In2Ga2As3Sb [R3m], Sn substituting for In (next to 4 As), 1 in 8 | PET-OMat-S (machine-learned potential) | substitution energy: 0.5 eV
(100)-oriented rutile-type silicon dioxide surface, 6.3-Å-thick slab | WC (remark: doubtful: it includes the strain energy of another functional's geometry) | surface energy: 1.4 J/m² [experimental value: SiO2 (phase not stated): mean surface energy 0.287 J/m² (surface free energy in vacuo)]
gamma′-AlNi3 | EAM (force field) | volume: 11 Å³ per atom
ZnI2, Se substituting for I in a sheet, 1 in 24 | DFT (LDA) | ionization potential: 6.0 eV
triclinic TeSe5 [#1] | PET-OMAD-S+D3(BJ) (machine-learned potential) (remark: doubtful) | energy of mixing from Te and Se in the P3121 structure: 0.813 meV/atom
(010)-oriented monoclinic InGaN2 surface [#8], 6.7-Å-thick slab | PBE0@PBE | theoretical band gap: 2.5 eV [experimental value: In0.5Ga0.5N (alloy, wurtzite, P63mc): band gap 1.75 eV (film, 295 K, optical absorption)]
(110)-oriented tetragonal HfZr2N3 surface [#139], 6.9-Å-thick slab | DFT (PBE) | work function: 2.2 eV
monoclinic Cu2GaAlO4 [#10] | DFT (PBE) | lattice constant a: 5.120 Å | lattice constant b: 2.947 Å | lattice constant c: 5.986 Å